DFT results

HfO6SiZn2 [P2_1/c, no. 14]; r2SCAN; crystallographic density Dx 7.426 g/cm3; average nearest-neighbor distance 1.867 angstrom; lattice parameter a 5.053 angstrom; unit-cell parameter b 5.176 angstrom; cell parameter along the c axis 8.939 angstrom; angle β between the conventional lattice vectors a and c 124.0 degrees
Al2LaLuO6 [I-42m, no. 121], ε_biax = -2.4% in the (100) plane; PBEsol; mh* (harmonic average over directions) 1.007 m_e; mean in-plane stress σ∥ (positive = tensile) -11.69 GPa
As3Ca5H [P6_3/mcm, no. 193]; PBEsol; formation enthalpy -1.14 eV per atom
AuMn2Pd [Fm-3m, no. 225]; rVV10 (remark: not the ground state); calculated Eg 0.00 eV
tetragonal BiClO [P4/nmm, no. 129], at a pressure of 6 GPa; PBE+D3(BJ) (remark: without LO-TO splitting); top zone-centre optical mode 483 cm-1
YLuSe2F2 [R-3m], +1.6% biaxial strain in the (0001) plane; HSE06@PBE; calculated Eg 2.96 eV
Al3InO8Zn2 [R-3m, no. 166]; r2SCAN; electron band mass 0.33 m_e
AlFeLa2O6 [P4/mmm, no. 123]; CHGNet 0.3.0 (machine-learned potential); Voigt–Reuss–Hill shear modulus 80.05 GPa; modulus of elasticity (Hill average) 208.0 GPa; C11 280.2 GPa; C12 127.7 GPa; C13 119.8 GPa; C33 260.3 GPa
Te2Zr [P6_3/mmc, no. 194]; LDA; formation enthalpy -0.78 eV per atom [experimental value: Te2Zr (P-3m1): formation enthalpy -294.1 kJ/mol, or -1.016 eV/atom (powder, 298.15 K, fluorine combustion calorimetry)]
FeBiI [Pmn21]; PBEsol; lattice parameter a 3.734 angstrom; unit-cell parameter b 5.839 angstrom; cell parameter along the c axis 6.521 angstrom; crystallographic density Dx 9.150 g/cm3; average nearest-neighbor distance 2.615 angstrom; minimum first-shell coordination distance d_min of Bi 2.612 angstrom
BiGaO2Te [I4mm]; r2SCAN; DOS near EF (about ±0.2 eV) 0.186 states/eV per atom
CaLaCo2O6 [Fm-3m]; r2SCAN (remark: doubtful: it includes the strain energy of another functional's geometry); formation enthalpy -2.26 eV per atom